{"compound": "MgZn₂Sb₃", "space_group": "P2₁/c", "system": "temperature: 300", "method": "Boltzmann equation in r2SCAN", "r2SCAN BTE lattice thermal conductivity at 300 K, averaged over x, y and z [W m⁻¹ K⁻¹]": 1.29, "lattice contribution to the thermal conductivity along the least conducting axis at 300 K, calculated by solving the BTE with the r²SCAN functional [W m⁻¹ K⁻¹]": 1.09, "ratio of maximum to minimum directional lattice thermal conductivity at 300 K from the Boltzmann transport equation with the r2SCAN functional": 1.40, "mean relative phonon linewidth at 300 K (BTE, r2SCAN) [%]": 4.73, "coherence fraction κC/(κP + κC) at 300 K from r2SCAN BTE calculations [%]": 14.55}
{"compound": "HgCd₂S₃", "space_group": "I4̄m2", "system": "temperature: 300", "method": "Boltzmann equation in r2SCAN+rVV10", "r2SCAN BTE lattice thermal conductivity at 300 K, averaged over x, y and z [W m⁻¹ K⁻¹]": 1.20, "lattice contribution to the thermal conductivity along the least conducting axis at 300 K, calculated by solving the BTE with the r²SCAN functional [W m⁻¹ K⁻¹]": 0.65, "ratio of maximum to minimum directional lattice thermal conductivity at 300 K from the Boltzmann transport equation with the r2SCAN functional": 2.26, "average frequency-normalised phonon broadening at 300 K from r2SCAN including dispersion interactions [%]": 4.2, "coherence fraction κC/(κP + κC) at 300 K from r2SCAN BTE calculations [%]": 9.00}
{"compound": "BeCO₃", "space_group": "P4₁22", "system": "temperature: 300, grain: 20", "method": "Boltzmann equation in r2SCAN", "r2SCAN BTE lattice thermal conductivity at 300 K, averaged over x, y and z [W m⁻¹ K⁻¹]": 4.61, "lattice contribution to the thermal conductivity along the least conducting axis at 300 K, calculated by solving the BTE with the r²SCAN functional [W m⁻¹ K⁻¹]": 2.69, "ratio of maximum to minimum directional lattice thermal conductivity at 300 K from the Boltzmann transport equation with the r2SCAN functional": 2.08, "mean relative phonon linewidth at 300 K (BTE, r2SCAN) [%]": 3.51, "coherence fraction κC/(κP + κC) at 300 K from r2SCAN BTE calculations [%]": 10.03, "r2SCAN orientationally averaged lattice thermal conductivity κ_lat for 20 nm grains at 300 K [W m⁻¹ K⁻¹]": 3}
{"compound": "AgAlSe₂", "space_group": "P2₁2₁2₁", "system": "temperature: 300", "method": "Boltzmann equation in r2SCAN+rVV10", "r2SCAN BTE lattice thermal conductivity at 300 K, averaged over x, y and z [W m⁻¹ K⁻¹]": 0.34, "lattice contribution to the thermal conductivity along the least conducting axis at 300 K, calculated by solving the BTE with the r²SCAN functional [W m⁻¹ K⁻¹]": 0.32, "ratio of maximum to minimum directional lattice thermal conductivity at 300 K from the Boltzmann transport equation with the r2SCAN functional": 1.12, "average frequency-normalised phonon broadening at 300 K from r2SCAN including dispersion interactions [%]": 7.0, "relative coherence contribution to the lattice thermal conductivity at 300 K (dispersion-corrected r2SCAN) [%]": 61}
{"compound": "Li₃Hf₂Zr₂Ni₄In₃Pb", "space_group": "Cm", "system": "temperature: 300", "method": "Boltzmann equation in r2SCAN", "r2SCAN BTE lattice thermal conductivity at 300 K, averaged over x, y and z [W m⁻¹ K⁻¹]": 5.34, "lattice contribution to the thermal conductivity along the least conducting axis at 300 K, calculated by solving the BTE with the r²SCAN functional [W m⁻¹ K⁻¹]": 4.97, "ratio of maximum to minimum directional lattice thermal conductivity at 300 K from the Boltzmann transport equation with the r2SCAN functional": 1.15, "mean relative phonon linewidth at 300 K (BTE, r2SCAN) [%]": 0.63, "coherence fraction κC/(κP + κC) at 300 K from r2SCAN BTE calculations [%]": 2.33}
{"compound": "double perovskite Sr₂AlTaO₆", "space_group": "Fm3̄m", "system": "temperature: 300, grain: 20", "method": "Boltzmann equation in r2SCAN", "r2SCAN BTE lattice thermal conductivity at 300 K, averaged over x, y and z [W m⁻¹ K⁻¹]": 9.45, "lattice contribution to the thermal conductivity along the least conducting axis at 300 K, calculated by solving the BTE with the r²SCAN functional [W m⁻¹ K⁻¹]": 9.45, "ratio of maximum to minimum directional lattice thermal conductivity at 300 K from the Boltzmann transport equation with the r2SCAN functional": 1.00, "mean relative phonon linewidth at 300 K (BTE, r2SCAN) [%]": 1.83, "coherence fraction κC/(κP + κC) at 300 K from r2SCAN BTE calculations [%]": 7.24, "r2SCAN orientationally averaged lattice thermal conductivity κ_lat for 20 nm grains at 300 K [W m⁻¹ K⁻¹]": 5.9}
{"compound": "Ag₂ZnO₂", "space_group": "P4₁2₁2", "system": "temperature: 300", "method": "Boltzmann equation in r2SCAN", "r2SCAN BTE lattice thermal conductivity at 300 K, averaged over x, y and z [W m⁻¹ K⁻¹]": 2.82, "lattice contribution to the thermal conductivity along the least conducting axis at 300 K, calculated by solving the BTE with the r²SCAN functional [W m⁻¹ K⁻¹]": 2.52, "ratio of maximum to minimum directional lattice thermal conductivity at 300 K from the Boltzmann transport equation with the r2SCAN functional": 1.35, "mean relative phonon linewidth at 300 K (BTE, r2SCAN) [%]": 1.90, "coherence fraction κC/(κP + κC) at 300 K from r2SCAN BTE calculations [%]": 11.00}
{"compound": "Mg₂ZnO₃", "space_group": "Immm", "system": "temperature: 300, grain: 20", "method": "Boltzmann equation in r2SCAN", "r2SCAN BTE lattice thermal conductivity at 300 K, averaged over x, y and z [W m⁻¹ K⁻¹]": 17.30, "lattice contribution to the thermal conductivity along the least conducting axis at 300 K, calculated by solving the BTE with the r²SCAN functional [W m⁻¹ K⁻¹]": 15.74, "ratio of maximum to minimum directional lattice thermal conductivity at 300 K from the Boltzmann transport equation with the r2SCAN functional": 1.26, "mean relative phonon linewidth at 300 K (BTE, r2SCAN) [%]": 1.92, "coherence fraction κC/(κP + κC) at 300 K from r2SCAN BTE calculations [%]": 3.07, "r2SCAN orientationally averaged lattice thermal conductivity κ_lat for 20 nm grains at 300 K [W m⁻¹ K⁻¹]": 5.6}
{"compound": "Mn₂TiO₆", "space_group": "P4₂/mnm", "system": "temperature: 300", "method": "Boltzmann equation in r2SCAN", "remark": "without scattering by spins", "r2SCAN BTE lattice thermal conductivity at 300 K, averaged over x, y and z [W m⁻¹ K⁻¹]": 20.03, "lattice contribution to the thermal conductivity along the least conducting axis at 300 K, calculated by solving the BTE with the r²SCAN functional [W m⁻¹ K⁻¹]": 16.93, "ratio of maximum to minimum directional lattice thermal conductivity at 300 K from the Boltzmann transport equation with the r2SCAN functional": 1.55}
{"compound": "TlBiS4", "space_group": "Ibca", "system": "temperature: 300", "method": "Boltzmann equation in r2SCAN+rVV10", "r2SCAN BTE lattice thermal conductivity at 300 K, averaged over x, y and z [W m⁻¹ K⁻¹]": 0.80, "lattice contribution to the thermal conductivity along the least conducting axis at 300 K, calculated by solving the BTE with the r²SCAN functional [W m⁻¹ K⁻¹]": 0.55, "ratio of maximum to minimum directional lattice thermal conductivity at 300 K from the Boltzmann transport equation with the r2SCAN functional": 1.81, "mean relative phonon linewidth at 300 K (BTE, r2SCAN) [%]": 5.20, "coherence fraction κC/(κP + κC) at 300 K from r2SCAN BTE calculations [%]": 25.00}
{"compound": "ZnGaGeN₃", "space_group": "Cm", "system": "temperature: 300, grain: 20", "method": "Boltzmann equation in r2SCAN", "r2SCAN BTE lattice thermal conductivity at 300 K, averaged over x, y and z [W m⁻¹ K⁻¹]": 73.52, "lattice contribution to the thermal conductivity along the least conducting axis at 300 K, calculated by solving the BTE with the r²SCAN functional [W m⁻¹ K⁻¹]": 67.85, "ratio of maximum to minimum directional lattice thermal conductivity at 300 K from the Boltzmann transport equation with the r2SCAN functional": 1.17, "mean relative phonon linewidth at 300 K (BTE, r2SCAN) [%]": 0.48, "coherence fraction κC/(κP + κC) at 300 K from r2SCAN BTE calculations [%]": 0.14, "r2SCAN orientationally averaged lattice thermal conductivity κ_lat for 20 nm grains at 300 K [W m⁻¹ K⁻¹]": 10.4}
{"compound": "Ge13Te10S3", "space_group": "R3", "system": "temperature: 300", "method": "Boltzmann equation in r2SCAN+rVV10", "r2SCAN BTE lattice thermal conductivity at 300 K, averaged over x, y and z [W m⁻¹ K⁻¹]": 1.44, "lattice contribution to the thermal conductivity along the least conducting axis at 300 K, calculated by solving the BTE with the r²SCAN functional [W m⁻¹ K⁻¹]": 0.86, "ratio of maximum to minimum directional lattice thermal conductivity at 300 K from the Boltzmann transport equation with the r2SCAN functional": 2.01, "mean relative phonon linewidth at 300 K (BTE, r2SCAN) [%]": 2.79}
{"compound": "Zn2AuInTe4", "space_group": "Pc", "system": "temperature: 300", "method": "Boltzmann equation in r2SCAN+rVV10", "r2SCAN BTE lattice thermal conductivity at 300 K, averaged over x, y and z [W m⁻¹ K⁻¹]": 0.84, "lattice contribution to the thermal conductivity along the least conducting axis at 300 K, calculated by solving the BTE with the r²SCAN functional [W m⁻¹ K⁻¹]": 0.74, "ratio of maximum to minimum directional lattice thermal conductivity at 300 K from the Boltzmann transport equation with the r2SCAN functional": 1.30, "mean relative phonon linewidth at 300 K (BTE, r2SCAN) [%]": 4.74, "coherence fraction κC/(κP + κC) at 300 K from r2SCAN BTE calculations [%]": 14.04}
{"compound": "CdSbP", "space_group": "P4122", "system": "temperature: 300", "method": "Boltzmann equation in r2SCAN", "r2SCAN BTE lattice thermal conductivity at 300 K, averaged over x, y and z [W m⁻¹ K⁻¹]": 2.25, "lattice contribution to the thermal conductivity along the least conducting axis at 300 K, calculated by solving the BTE with the r²SCAN functional [W m⁻¹ K⁻¹]": 1.72, "ratio of maximum to minimum directional lattice thermal conductivity at 300 K from the Boltzmann transport equation with the r2SCAN functional": 1.92, "mean relative phonon linewidth at 300 K (BTE, r2SCAN) [%]": 2.87, "coherence fraction κC/(κP + κC) at 300 K from r2SCAN BTE calculations [%]": 4.97}
{"compound": "TmYO₂BrCl", "space_group": "P3m1", "system": "temperature: 300", "method": "Boltzmann equation in r2SCAN+D4", "r2SCAN BTE lattice thermal conductivity at 300 K, averaged over x, y and z [W m⁻¹ K⁻¹]": 11.81, "average frequency-normalised phonon broadening at 300 K from r2SCAN including dispersion interactions [%]": 1.1, "coherence fraction κC/(κP + κC) at 300 K from r2SCAN BTE calculations [%]": 1.00}
{"compound": "Sn₃As₄", "space_group": "P4̄3m", "system": "temperature: 300", "method": "Boltzmann equation in r2SCAN+rVV10", "r2SCAN BTE lattice thermal conductivity at 300 K, averaged over x, y and z [W m⁻¹ K⁻¹]": 9.51, "lattice contribution to the thermal conductivity along the least conducting axis at 300 K, calculated by solving the BTE with the r²SCAN functional [W m⁻¹ K⁻¹]": 9.51, "ratio of maximum to minimum directional lattice thermal conductivity at 300 K from the Boltzmann transport equation with the r2SCAN functional": 1.00, "mean relative phonon linewidth at 300 K (BTE, r2SCAN) [%]": 0.50, "coherence fraction κC/(κP + κC) at 300 K from r2SCAN BTE calculations [%]": 1.00}
{"compound": "Cu₂Mg₂Hg₃CdGa₂Te₁₀", "space_group": "C2", "system": "temperature: 300", "method": "Boltzmann equation in r2SCAN", "r2SCAN BTE lattice thermal conductivity at 300 K, averaged over x, y and z [W m⁻¹ K⁻¹]": 0.82, "lattice contribution to the thermal conductivity along the least conducting axis at 300 K, calculated by solving the BTE with the r²SCAN functional [W m⁻¹ K⁻¹]": 0.51, "ratio of maximum to minimum directional lattice thermal conductivity at 300 K from the Boltzmann transport equation with the r2SCAN functional": 1.96, "mean relative phonon linewidth at 300 K (BTE, r2SCAN) [%]": 3.72, "coherence fraction κC/(κP + κC) at 300 K from r2SCAN BTE calculations [%]": 14.19}
{"compound": "CdZn3Sb8", "space_group": "C2", "system": "temperature: 300", "method": "Boltzmann equation in r2SCAN", "r2SCAN BTE lattice thermal conductivity at 300 K, averaged over x, y and z [W m⁻¹ K⁻¹]": 4.10, "lattice contribution to the thermal conductivity along the least conducting axis at 300 K, calculated by solving the BTE with the r²SCAN functional [W m⁻¹ K⁻¹]": 3.54, "ratio of maximum to minimum directional lattice thermal conductivity at 300 K from the Boltzmann transport equation with the r2SCAN functional": 1.25, "mean relative phonon linewidth at 300 K (BTE, r2SCAN) [%]": 1.12, "coherence fraction κC/(κP + κC) at 300 K from r2SCAN BTE calculations [%]": 2.14}
{"compound": "MgHgAs₈", "space_group": "P2₁", "system": "temperature: 300", "method": "Boltzmann equation in r2SCAN", "r2SCAN BTE lattice thermal conductivity at 300 K, averaged over x, y and z [W m⁻¹ K⁻¹]": 0.62, "lattice contribution to the thermal conductivity along the least conducting axis at 300 K, calculated by solving the BTE with the r²SCAN functional [W m⁻¹ K⁻¹]": 0.53, "ratio of maximum to minimum directional lattice thermal conductivity at 300 K from the Boltzmann transport equation with the r2SCAN functional": 1.28, "mean relative phonon linewidth at 300 K (BTE, r2SCAN) [%]": 2.91, "coherence fraction κC/(κP + κC) at 300 K from r2SCAN BTE calculations [%]": 20.44}
{"compound": "MgBe₂Se₃", "space_group": "Cc", "system": "temperature: 300, grain: 20", "method": "Boltzmann equation in r2SCAN+rVV10", "r2SCAN BTE lattice thermal conductivity at 300 K, averaged over x, y and z [W m⁻¹ K⁻¹]": 19.35, "lattice contribution to the thermal conductivity along the least conducting axis at 300 K, calculated by solving the BTE with the r²SCAN functional [W m⁻¹ K⁻¹]": 18.93, "ratio of maximum to minimum directional lattice thermal conductivity at 300 K from the Boltzmann transport equation with the r2SCAN functional": 1.05, "mean relative phonon linewidth at 300 K (BTE, r2SCAN) [%]": 0.57, "coherence fraction κC/(κP + κC) at 300 K from r2SCAN BTE calculations [%]": 0.97, "average lattice thermal conductivity at 300 K for a grain size of 20 nm (r2SCAN+rVV10) [W m⁻¹ K⁻¹]": 4.2}
{"compound": "bixbyite La₂O₃", "system": "temperature: 300", "method": "Boltzmann equation in r2SCAN", "r2SCAN BTE lattice thermal conductivity at 300 K, averaged over x, y and z [W m⁻¹ K⁻¹]": 6.47, "κ_lat along the lowest-conductivity axis (T = 300 K, r²SCAN) [W m⁻¹ K⁻¹]": 6.50, "ratio of maximum to minimum directional lattice thermal conductivity at 300 K from the Boltzmann transport equation with the r2SCAN functional": 1.00, "mean relative phonon linewidth at 300 K (BTE, r2SCAN) [%]": 2.30, "coherence fraction κC/(κP + κC) at 300 K from r2SCAN BTE calculations [%]": 12.00}
{"compound": "GeSbTe3", "space_group": "R-3", "system": "temperature: 300", "method": "Boltzmann equation in r2SCAN+rVV10", "remark": "relaxed again to a c axis 6% shorter than its try's", "r2SCAN BTE lattice thermal conductivity at 300 K, averaged over x, y and z [W m⁻¹ K⁻¹]": 1.74, "lattice contribution to the thermal conductivity along the least conducting axis at 300 K, calculated by solving the BTE with the r²SCAN functional [W m⁻¹ K⁻¹]": 0.73, "ratio of maximum to minimum directional lattice thermal conductivity at 300 K from the Boltzmann transport equation with the r2SCAN functional": 3.09, "mean relative phonon linewidth at 300 K (BTE, r2SCAN) [%]": 1.99, "coherence fraction κC/(κP + κC) at 300 K from r2SCAN BTE calculations [%]": 6.23}
{"compound": "CsSn₃As₃", "space_group": "Pnma", "system": "temperature: 300", "method": "Boltzmann equation in r2SCAN", "r2SCAN BTE lattice thermal conductivity at 300 K, averaged over x, y and z [W m⁻¹ K⁻¹]": 1.37, "lattice contribution to the thermal conductivity along the least conducting axis at 300 K, calculated by solving the BTE with the r²SCAN functional [W m⁻¹ K⁻¹]": 0.24, "ratio of maximum to minimum directional lattice thermal conductivity at 300 K from the Boltzmann transport equation with the r2SCAN functional": 13.30, "mean relative phonon linewidth at 300 K (BTE, r2SCAN) [%]": 1.10, "coherence fraction κC/(κP + κC) at 300 K from r2SCAN BTE calculations [%]": 4.84}
{"compound": "Sn₂SeS", "space_group": "Pmn2₁", "system": "temperature: 300", "method": "Boltzmann equation in r2SCAN+rVV10", "r2SCAN BTE lattice thermal conductivity at 300 K, averaged over x, y and z [W m⁻¹ K⁻¹]": 1.73, "lattice contribution to the thermal conductivity along the least conducting axis at 300 K, calculated by solving the BTE with the r²SCAN functional [W m⁻¹ K⁻¹]": 0.71, "ratio of maximum to minimum directional lattice thermal conductivity at 300 K from the Boltzmann transport equation with the r2SCAN functional": 4.27, "mean relative phonon linewidth at 300 K (BTE, r2SCAN) [%]": 2.09, "coherence fraction κC/(κP + κC) at 300 K from r2SCAN BTE calculations [%]": 4.19}
{"compound": "WO₃", "space_group": "P6", "system": "temperature: 300", "method": "Boltzmann equation in r2SCAN", "r2SCAN BTE lattice thermal conductivity at 300 K, averaged over x, y and z [W m⁻¹ K⁻¹]": 4.85, "lattice contribution to the thermal conductivity along the least conducting axis at 300 K, calculated by solving the BTE with the r²SCAN functional [W m⁻¹ K⁻¹]": 2.72, "ratio of maximum to minimum directional lattice thermal conductivity at 300 K from the Boltzmann transport equation with the r2SCAN functional": 3.35, "mean relative phonon linewidth at 300 K (BTE, r2SCAN) [%]": 1.98, "coherence fraction κC/(κP + κC) at 300 K from r2SCAN BTE calculations [%]": 16.51}
{"compound": "BeWO(PO₄)₂", "space_group": "P2/c", "system": "temperature: 300", "method": "Boltzmann equation in r2SCAN", "r2SCAN BTE lattice thermal conductivity at 300 K, averaged over x, y and z [W m⁻¹ K⁻¹]": 11.29, "κ_lat along the lowest-conductivity axis (T = 300 K, r²SCAN) [W m⁻¹ K⁻¹]": 9.46, "ratio of the largest to the smallest principal lattice thermal conductivity at 300 K calculated with r2SCAN": 1.4, "mean phonon Γ/ω (r2SCAN, 300 K) [%]": 0.8, "coherence fraction κC/(κP + κC) at 300 K from r2SCAN BTE calculations [%]": 2.42}
{"compound": "Ag₂V₂Te₃", "space_group": "P6₃/mmc", "system": "temperature: 300", "method": "Boltzmann equation in r2SCAN", "remark": "without scattering by spins", "r2SCAN BTE lattice thermal conductivity at 300 K, averaged over x, y and z [W m⁻¹ K⁻¹]": 0.74, "lattice contribution to the thermal conductivity along the least conducting axis at 300 K, calculated by solving the BTE with the r²SCAN functional [W m⁻¹ K⁻¹]": 0.72, "ratio of maximum to minimum directional lattice thermal conductivity at 300 K from the Boltzmann transport equation with the r2SCAN functional": 1.08}
{"compound": "alpha-SnS", "space_group": "Pnma", "system": "temperature: 300", "method": "Boltzmann equation in r2SCAN+rVV10", "r2SCAN BTE lattice thermal conductivity at 300 K, averaged over x, y and z [W m⁻¹ K⁻¹]": 2.47, "lattice contribution to the thermal conductivity along the least conducting axis at 300 K, calculated by solving the BTE with the r²SCAN functional [W m⁻¹ K⁻¹]": 1.43, "ratio of maximum to minimum directional lattice thermal conductivity at 300 K from the Boltzmann transport equation with the r2SCAN functional": 2.93, "mean relative phonon linewidth at 300 K (BTE, r2SCAN) [%]": 2.20, "coherence fraction κC/(κP + κC) at 300 K from r2SCAN BTE calculations [%]": 4.52, "experiment": "thermal conductivity 2.42 W/(m K) (single crystal, 300 K, light flash and DSC)"}
{"compound": "Se₂S", "space_group": "C2", "system": "temperature: 300", "method": "Boltzmann equation in r2SCAN+rVV10", "r2SCAN BTE lattice thermal conductivity at 300 K, averaged over x, y and z [W m⁻¹ K⁻¹]": 1.83, "lattice contribution to the thermal conductivity along the least conducting axis at 300 K, calculated by solving the BTE with the r²SCAN functional [W m⁻¹ K⁻¹]": 0.68, "ratio of maximum to minimum directional lattice thermal conductivity at 300 K from the Boltzmann transport equation with the r2SCAN functional": 5.72, "mean relative phonon linewidth at 300 K (BTE, r2SCAN) [%]": 2.92, "coherence fraction κC/(κP + κC) at 300 K from r2SCAN BTE calculations [%]": 2.62}
{"compound": "TlAgZn2As2S6", "space_group": "I222", "system": "temperature: 300", "method": "Boltzmann equation in r2SCAN", "r2SCAN BTE lattice thermal conductivity at 300 K, averaged over x, y and z [W m⁻¹ K⁻¹]": 0.49, "lattice contribution to the thermal conductivity along the least conducting axis at 300 K, calculated by solving the BTE with the r²SCAN functional [W m⁻¹ K⁻¹]": 0.45, "ratio of maximum to minimum directional lattice thermal conductivity at 300 K from the Boltzmann transport equation with the r2SCAN functional": 1.20, "mean phonon Γ/ω (r2SCAN, 300 K) [%]": 3.4, "wave-like tunneling fraction of the lattice thermal conductivity at 300 K calculated with r2SCAN [%]": 39}
{"compound": "Zn₂SiO₄-II", "system": "temperature: 300", "method": "Boltzmann equation in r2SCAN", "r2SCAN BTE lattice thermal conductivity at 300 K, averaged over x, y and z [W m⁻¹ K⁻¹]": 10.56, "lattice contribution to the thermal conductivity along the least conducting axis at 300 K, calculated by solving the BTE with the r²SCAN functional [W m⁻¹ K⁻¹]": 10.28, "ratio of maximum to minimum directional lattice thermal conductivity at 300 K from the Boltzmann transport equation with the r2SCAN functional": 1.08, "mean relative phonon linewidth at 300 K (BTE, r2SCAN) [%]": 1.31, "coherence fraction κC/(κP + κC) at 300 K from r2SCAN BTE calculations [%]": 2.48}
{"compound": "RaTaNbSe4", "space_group": "Pbcm", "system": "temperature: 300", "method": "Boltzmann equation in r2SCAN", "r2SCAN BTE lattice thermal conductivity at 300 K, averaged over x, y and z [W m⁻¹ K⁻¹]": 2.88, "lattice contribution to the thermal conductivity along the least conducting axis at 300 K, calculated by solving the BTE with the r²SCAN functional [W m⁻¹ K⁻¹]": 1.76, "ratio of maximum to minimum directional lattice thermal conductivity at 300 K from the Boltzmann transport equation with the r2SCAN functional": 2.08, "mean relative phonon linewidth at 300 K (BTE, r2SCAN) [%]": 0.80, "coherence fraction κC/(κP + κC) at 300 K from r2SCAN BTE calculations [%]": 2.28}